{"compound": "A15 Mo₃Si", "method": "isotropic Eliashberg theory in PBEsol", "superconducting temperature by isotropic Eliashberg theory [K]": 0.6, "experiment": "superconducting temperature = 1.3 K"}
{"compound": "Be2Al7C", "space_group": "P-3m1", "method": "r2SCAN", "net moment [μB/atom]": 0.0}
{"compound": "CsHgCl3", "space_group": "I4/mmm", "method": "r2SCAN+rVV10", "density-of-states mass of the electrons [mₑ]": 0.72, "electron mass in the lightest direction [mₑ]": 0.58, "electron mass in the heaviest direction [mₑ]": 0.73, "electrons' distance to the next band at their edge [eV]": 4.71, "density-of-states mass of the holes [mₑ]": 1.51, "hole mass in the lightest direction [mₑ]": 0.59}
{"compound": "La₄H₁₁", "space_group": "I4/mmm", "method": "r2SCAN+rVV10, from the Fermi surface", "mean plasma frequency [eV]": 2.19}
{"compound": "RbPb₂Nb₃O₁₀", "space_group": "Pc", "method": "r2SCAN", "energy of formation [eV/atom]": -2.5}
{"compound": "Cs₄BeP₂", "space_group": "R-3m", "method": "r2SCAN+rVV10", "density [g/cm³]": 3.61, "energy above competing phases [meV/atom]": -65, "cohesive energy [eV/atom]": 2.54}
{"compound": "K₅AuO₂I₂", "space_group": "Pbam", "method": "r2SCAN", "volume [Å³/atom]": 28, "experiment": "volume = 27.84 Å³/atom (diffraction)"}
{"compound": "ZnFe₇O₈", "space_group": "P-1", "method": "harmonic phonons (r2SCAN+U, with PBEsol+U's Born charges)", "lowest optical phonon at Γ (negative if imaginary) by r2SCAN+U [cm⁻¹]": 133, "highest phonon at Γ without the LO shift by r2SCAN+U [cm⁻¹]": 520, "lowest phonon among the waves that double the cell (negative if imaginary) by r2SCAN+U [cm⁻¹]": 88, "most imaginary phonon (negative, or 0 if there is none) by r2SCAN+U [cm⁻¹]": 0, "top of the phonon spectrum by r2SCAN+U [cm⁻¹]": 562, "mean phonon frequency by r2SCAN+U [cm⁻¹]": 284}
{"compound": "CsNb2O5F", "space_group": "Cc", "method": "r2SCAN", "density [g/cm³]": 4.69, "energy above competing phases [meV/atom]": 39, "cohesive energy [eV/atom]": 6.07}
{"compound": "LiCu₂VO₄", "space_group": "I-42m", "method": "r2SCAN", "calculated band gap [eV]": 1.1}
{"compound": "NiGa", "space_group": "P6/mmm", "method": "r2SCAN+rVV10", "energy of formation [eV/atom]": -0.4, "experiment": "NiGa (B2, Pm-3m): formation enthalpy = -91 kJ/mol"}
{"compound": "ordered RuSe₁.₅S₀.₅", "space_group": "R-3", "method": "HSE06", "calculated band gap [eV]": 1.2}
{"compound": "CaMg₅Sb₂As₂", "space_group": "P-3m1", "method": "HSE06", "calculated band gap [eV]": 1.1}
{"compound": "BaOsCl₆", "space_group": "R-3m", "method": "time-dependent LDA", "main peak of electron energy loss by TDDFT [eV]": 23.7}
{"compound": "ordered K₀.₅Na₀.₅TaS₂", "space_group": "P-3m1", "method": "r2SCAN", "energy of formation [eV/atom]": -1.3}
{"compound": "Li₂GeSiO₅", "space_group": "P1", "method": "r2SCAN+rVV10", "net moment [μB/atom]": 0.0}
{"compound": "Ba₂RhBi₂", "space_group": "Imm2", "method": "r2SCAN", "density [g/cm³]": 7.05, "cohesive energy [eV/atom]": 3.54, "states at Fermi level [per eV per atom]": 0.82}
{"compound": "KCdBS₃", "space_group": "P1", "method": "r2SCAN", "energy of formation [eV/atom]": -0.8}
{"compound": "La₂Yb", "space_group": "I4/mmm", "system": "U: 5, valence: 2", "method": "r2SCAN+U, with Yb²⁺ and U = 5 eV", "position of the highest filled 4f level by r2SCAN+U [eV]": -1.6}
{"compound": "Ag₂CoO₂", "space_group": "P-3m1", "method": "r2SCAN", "volume [Å³/atom]": 12}
{"compound": "BaMg₂F₆", "space_group": "P4/mmm", "method": "r2SCAN+rVV10", "energy of formation [eV/atom]": -4.0}
{"compound": "CsBiBr₄", "space_group": "P4/nbm", "method": "r2SCAN, of the electrons alone", "birefringence": 0.462, "refractive index": 2.220}
{"compound": "ordered Cs₀.₅Rb₀.₅Cl", "space_group": "P4/mmm", "method": "HSE06", "calculated band gap [eV]": 6.6}
{"compound": "zinc-blende GaAs", "space_group": "F-43m", "method": "r2SCAN", "net moment [μB/atom]": 0.0}